In2PAs (No. 115) was studied in GW (G0W0 from PBE), where its calculated band gap equals 0.62 eV.

Ni2Fe5 (No. 12) (+1.2% biaxial strain parallel to (001)) was studied in DFT-PBE, where its calculated band gap equals 0.00 eV.

Within DFT-HSE06, KLaHfO4 (P4/nmm) is found to have a calculated band gap of 5.07 eV.

MgZn5O6 (Cm) (+2.4% biaxial strain in the (001) plane) was studied in vdW-DF-cx, where its calculated band gap equals 1.28 eV.

Si2GeO6 (No. 21) (+1.6% axial strain in the [100] direction) was studied in DFT-PBEsol, where its calculated band gap equals 4.56 eV.

B2 RhY (-2.25% axial strain in the [001] direction) was studied in DFT-PBEsol, where its calculated band gap equals 0.00 eV.

Within HSE06@PBE, Ba2Sb2O5 (No. 14) (+2% biaxial strain parallel to (001)) is found to have a calculated band gap of 2.65 eV.

InGaS2 (R3m) was studied in DFT-PBE, where its calculated band gap equals 0.94 eV.

Within DFT-PBE, SnSi2O6 (No. 21) (lattice parameters set to GeSi2O6 values) is found to have a calculated band gap of 3.50 eV.

Within revPBE, LuNbO4 (lutetium niobate) (No. 115) is found to have a calculated band gap of 1.31 eV.

Li2CdSnS4 (I-42m) was studied in PBEsol+D3, where its calculated band gap equals 1.89 eV. Experiment gives Li2CdSnS4 (Pmn21) a band gap of 3.26 eV (powder, diffuse reflectance).

Within DFT-PBE, Zr3O (No. 155) (shear strain of +0.75% between the [0001] and [1-100] directions) is found to have a calculated band gap of 0.00 eV.

Within DFT-PBEsol, Bi2VSbO8 (I-4) is found to have a calculated band gap of 2.18 eV.

MgGeO2 (No. 129) was studied in DFT-PBEsol, where its calculated band gap equals 0.94 eV.

La3Si2N3O4 (No. 71) (+2.25% biaxial strain parallel to (001)) was studied in PBE0, where its calculated band gap equals 2.99 eV.

Ge2Y2Te5 (P-3m1) was studied in HSEsol, where its calculated band gap equals 1.29 eV.